Simulation summary

Experiment gives Ge (Fd-3m) a volume of 22.64 Å³/atom (298 K, diffraction). DFT (PBE) gives 4H-Ge a volume per atom of 23.9 Å3/atom.
DFT (PBEsol) predicts that In₂PAs (P4̄m2, No. 115) has a lowest Γ-point phonon frequency excluding acoustic modes (imaginary reported as negative) of 55.81 cm⁻¹.